the study of a defect in HSE06 (on r2SCAN+rVV10's structures) gives interstitial H in AgTe₃I [Pmna] a donor level below the CBM (HSE06) of 0.92 eV, a defect acceptor charge transition level (CTL) relative to EV from the HSE06 hybrid functional of 1.01 eV and a distance of the deepest charge transition level from the closer band edge, calculated with HSE06 of 0.64 eV. r2SCAN+rVV10 gives NaNiSi [P4/nmm] a ΔEf of -0.22 eV atom⁻¹. r2SCAN meta-GGA gives La2OsRhGe2 [P-4m2] a ΔEf of -0.76 eV atom⁻¹. PET-MAD, on a structure that it relaxed and DFT didn't predicts that a (001)-oriented ThPt₃B surface [P4mm] has a H adsorption energy from a machine-learned potential (structure relaxed with the same potential) of -0.61 eV, an E_ads(CH₃) from MLIP relaxation of -0.02 eV and a difference in adsorption energies (H minus CH₃) from geometry optimisation with a machine-learned force field of -0.59 eV. r2SCAN meta-GGA gives AcNiGe2 [Cmcm] a net magnetic moment μ of 0.00 μB/atom. r2SCAN+rVV10 predicts that Cu3Au-type La₃In has a calculated bandgap energy of 0.00 eV. Experiment gives it a band gap of 0 eV (a metal, no gap). VASP (PBE, initial state) gives the HO–Si–Si–Cl surface dimer a Si 2p core-level shift of the right atom of 0.58 eV. r2SCAN meta-GGA predicts that a (112)-oriented Mg₂Au surface [Pnma] has an E_surf of 0.95 J/m^2. r2SCAN+rVV10 gives a (010)-oriented Hg₂GeO₄ surface [C2/c] an ionization potential (semilocal DFT) of 7.31 eV and an electron affinity Eea calculated with a semilocal XC functional of 5.71 eV. r2SCAN meta-GGA predicts that YScGe3S [Cmcm] has a net magnetic moment μ of 0.00 μB/atom. RPBE predicts that the (111) surface of RhAuZn2 [P4/mmm] has an adsorption energy of atomic carbon at the GGA-RPBE level of 3.70 eV, a RPBE-calculated adsorption energy E_ads for CH₃ of 1.00 eV and a RPBE adsorption energy of C relative to that of CH₃ of 2.70 eV. r2SCAN+rVV10 gives magnesium bromide chloride [P3̄m1] an energy cost of exfoliation per unit area (ΔE_exf) of 11.4 meV Å⁻². r2SCAN ΔSCF energy and orbital transition dipole, with a fixed refractive index gives hBN with C on B(-1,0) B(1,1) N(0,0) N(1,0) at (−1, −1)% strain a radiative decay time of 9.36 ns. r2SCAN meta-GGA gives Sr₃H₂(BH₄)₂F₂ [C2/m] (species: H2O) a −ΔE_rxn for H₂O uptake of 1.84 eV per molecule and a H₂O uptake by weight in the first reaction step of 8.1 %. RPBE gives the (103) surface of ZrNi2Si2 [I4/mmm] an adsorption energy of intact H₂ (RPBE) of -0.16 eV. r2SCAN meta-GGA predicts that NaAu₄Pb [F4̄3m] has a ΔEf of -0.18 eV atom⁻¹.